NiV7 in Im-3m
functional: PBEsol
remark: without LO-TO splitting
highest zone-center phonon: 303 cm-1

HfO2 in P42/nmc, uniaxially strained by +0.8% along [110]
functional: r2SCAN
volume: 11 Å³/atom
experimental value: unstrained HfO2 (P21/c): volume = 11.53 Å³/atom (diffraction)

Ba2IrO4 in P2/m
functional: HSE06
magnetic moment: 0.1 μB/atom

δ-Sb2Te, uniaxially strained by -3% along [11-20]
functional: r2SCAN+D3(BJ)
mean transverse strain: 1.212 %

AlAsIn2P2 in P3m1, +1.6% (0001) biaxial strain
functional: PBEsol
hole mass (harmonic mean over directions): 0.135 m_e
energy relative to the unstrained cell: 5.361 meV/atom
mean in-plane stress, positive in tension: 2.162 GPa

NiMo8 in I4/mmm
functional: r2SCAN
bulk modulus: 260 GPa

AgCu3Mo2Nb2 in P4mm, +0.8% (001) biaxial strain
functional: r2SCAN
volume: 15 Å³/atom

N6Sr3W2 in I4/mmm
functional: PBEsol
volume: 15 Å³/atom